Simulation summary

1. ScYAl2O6 (space group P-3m1, no. 164): MACE-MPA-0+D3(BJ) (machine-learned potential) compression modulus 181 GPa
2. β-zirconium molybdate, -3% equibiaxial strain in (010): vdW-DF-cx theoretical band gap Eg 2.78 eV
3. PdNi3Si8 (space group P4/mmm, no. 123): MACE-MPA-0 (machine-learned potential) VRH shear modulus G 32.10 GPa, polycrystalline Young's modulus (Hill) 89.96 GPa, c11 199.0 GPa, c12 117.0 GPa, c13 131.0 GPa, c33 213.5 GPa
4. HfSiO4 (space group I-4m2): SevenNet-0 (machine-learned potential) lowest zone-center optical phonon frequency (negative if imaginary) -130.8 cm⁻¹
5. CaAl2HfO6 (space group Imm2, no. 44): HSE06@PBE theoretical band gap Eg 6.11 eV
6. neodymium monoselenide (space group Fm-3m, no. 225), in the unit cell of NdTe: r²SCAN electronic density of states near the Fermi level (within about 0.2 eV) 2.370 states/eV per atom, average band velocity magnitude at EF 1.068 10⁵ m/s, spin polarization near the Fermi level 88.41 %, largest atomic spin magnetic moment 3.550 μB; vs experiment: unstrained NdSe (cubic, Fm-3m): ordered moment 1.57 μB (for Nd, 4.2 K)
7. manganese phosphorus trisulfide (space group C2/m, no. 12), uniaxial [010] strain of +1.5%, laterally clamped: rev-vdW-DF2 (remark: doubtful) reciprocal of the direction-averaged inverse hole effective mass 1.079 m₀
8. Mo3Ni2Al4 (space group C222, no. 21): PBEsol ρ 6.764 g/cm³, avg. NN distance rNN 2.543 Å, lattice constant a 4.688 Å, b 8.056 Å, c-axis lattice parameter 6.671 Å, average Mo-site bond length (first coordination sphere) 2.720 Å
9. Sn2ZrTiO6 (space group Fm-3m): WC electron effective mass 0.24 m₀
10. BaCd2S3 (space group Cmmm, no. 65): LAK (remark: doubtful: it includes the strain energy of another functional's geometry) formation energy per atom -1.15 eV atom⁻¹
11. K3BiMn2O6 (space group Fddd): PBE+U magnetization M 0.00 μB per atom
12. TiHfCN (space group P4/mmm, no. 123): PBEsol lattice constant a 3.152 Å, c-axis lattice parameter 4.370 Å, ρ 9.654 g/cm³, avg. NN distance rNN 2.185 Å, shortest bond length from Hf to its first coordination sphere 2.185 Å, maximum first-shell bond length around hafnium 2.229 Å
13. ZrTiSiGe (space group Pmmm, no. 47): PBEsol formation energy per atom -0.59 eV atom⁻¹
14. CsCl-type ScAg: r²SCAN c44 47.70 GPa, ν_VRH 0.334, longitudinal wave velocity of the polycrystalline aggregate 4.583 km s⁻¹, transverse sound velocity vt of the polycrystalline aggregate 2.288 km s⁻¹, Debye temperature from elastic wave velocities 282.1 K
15. zirconium germanate (space group I-4m2, no. 119): PBE low-frequency dielectric constant 14.5
16. Ti2S3Se, sheet, uniaxial strain εxx = -2%, x ∥ shortest lattice vector: PBE (remark: doubtful) ionization potential 6.20 eV
17. Sn2SeTe, sheet: RPBE formation energy per atom -0.32 eV atom⁻¹
18. Pb3Si5C4 (space group P3m1): PBE electronic density of states near the Fermi level (within about 0.4 eV) 0.199 states/eV per atom
19. BaSrMgReO6 (space group F-43m, no. 216): PBEsol magnetization M 0.07 μB per atom
20. InVP2I2 (space group P-6m2, no. 187), -0.5% equibiaxial strain in (0001): PBE+D3(BJ) lattice constant a 3.745 Å, c-axis lattice parameter 12.31 Å, ρ 5.347 g/cm³, avg. NN distance rNN 2.669 Å, shortest bond length from V to its first coordination sphere 2.427 Å, maximum first-shell bond length around vanadium 2.427 Å
21. Al2Cu (space group P-3m1, no. 164), uniaxial [1-100] strain of +1.5%, laterally clamped: PBE electronic density of states near the Fermi level (within about 0.2 eV) 0.243 states/eV per atom, average band velocity magnitude at EF 10.02 10⁵ m/s
22. CsSi (space group I41/acd): MACE-MPA-0 (machine-learned potential) V/N 39.3 A^3/atom; vs experiment: CsSi (P-43n): volume 38.53 Å³/atom (293 K, diffraction)
23. LaMnGe3 (space group P6_3/mmc, no. 194): PBE V/N 19.3 A^3/atom
24. GaGeSbS4 (space group I-4m2, no. 119): MACE-MPA-0 (machine-learned potential) V/N 21.4 A^3/atom